First-principles data

formula & space group & theory & volume [Å3/atom] & expt. \\
\hline
InKSe2 & Fdd2, #43 & DFT-HSE06 & 33.0 & InKSe2 (C2/c): volume = 31.17 Å³/atom (diffraction) \\
ordered CoGe0.5Si0.5 & P2_1, #4 & DFT-r2SCAN & 11.2 & - \\
AlFe8Ta2Ti & P3m1, #156 & DFT-r2SCAN & 13.1 & - \\
CrRa3S5 & P6_3/mcm, #193 & DFT-r2SCAN & 26.9 & - \\
Ni2MgO4 & I4_1/amd, #141 & r2SCAN+U & 10.0 & - \\
cubic lithium bismuthide & Fm-3m, #225 & HSEsol & 18.2 & - \\
NaTe & Pbcn, #60 & DFT-HSE06 & 30.4 & - \\
SrCu2GeS4 & I-42m & DFT-r2SCAN & 20.4 & SrCu2GeS4 (P32): volume = 20.81 Å³/atom (diffraction) \\
Na3AlAs2 & Ibam & DFT-r2SCAN & 24.1 & - \\
Nb4Ba4O11 & P4/mmm, #123 & DFT-r2SCAN & 14.5 & - \\
CdSr2TeO6 & P2_1/c, #14 & HSEsol & 13.3 & - \\
Al8SiO14 & Pmc2_1, #26 & DFT-r2SCAN & 11.3 & - \\
iron (Fe) & Fm-3m, #225 & DFT-r2SCAN & 12.6 & Fe (Im-3m): volume = 11.73 Å³/atom (diffraction) \\
chalcopyrite magnesium silicon phosphide & I-42d, #122 & DFT-r2SCAN & 20.8 & volume = 20.65 Å³/atom (diffraction) \\
In5Ni3Tm2 & Cmc2_1, #36 & DFT-r2SCAN & 19.3 & - \\
ordered Mg0.5Cd0.5Fe2O4 & R3m, #160 & r2SCAN+U & 11.2 & - \\
ReNa4N3 & Cc, #9 & DFT-r2SCAN & 16.3 & - \\
Fe3H9S2O15 & P1, #1 & r2SCAN+U+rVV10 & 8.9 & - \\
Nb2Se2S & P2_1/m, #11 & DFT-r2SCAN & 19.9 & - \\
Sc2YS3 & P-3m1, #164 & DFT-r2SCAN & 18.8 & - \\
Fe5ZrSi3 & P2_1/m, #11 & DFT-r2SCAN & 12.8 & - \\
TiLiKF6 & P312, #149 & DFT-r2SCAN & 14.8 & - \\
BaNiGe3 & I4mm & DFT-r2SCAN & 20.3 & - \\
cadmium pyroarsenate (Cd2As2O7) & C2/c, #15 & DFT-HSE06 & 13.8 & Cd2As2O7 (C2/m): volume = 13.55 Å³/atom (293 K, diffraction) \\
FeCu6O8 & Fm-3m, #225 & r2SCAN+U+rVV10 & 12.3 & - \\
Sb4Te3 & R-3m & r2SCAN+rVV10 & 32.2 & volume = 31.50 Å³/atom (293 K, diffraction) \\
ordered MgSe0.8S0.2 & R-3m, #166 & r2SCAN+rVV10 & 19.7 & - \\
Co10FeB3 & Fm-3m, #225 & DFT-r2SCAN & 9.9 & - \\
α-cobalt orthosilicate & - & r2SCAN+U & 10.6 & volume = 10.51 Å³/atom (2 K, diffraction) \\
Cs2SiI6 & Fm-3m, #225 & r2SCAN+rVV10 & 40.7 & - \\
GaLi3K2O4 & Ibam, #72 & DFT-r2SCAN & 12.6 & - \\
ordered CdTe0.2Se0.8 & I-4m2, #119 & DFT-r2SCAN & 30.1 & - \\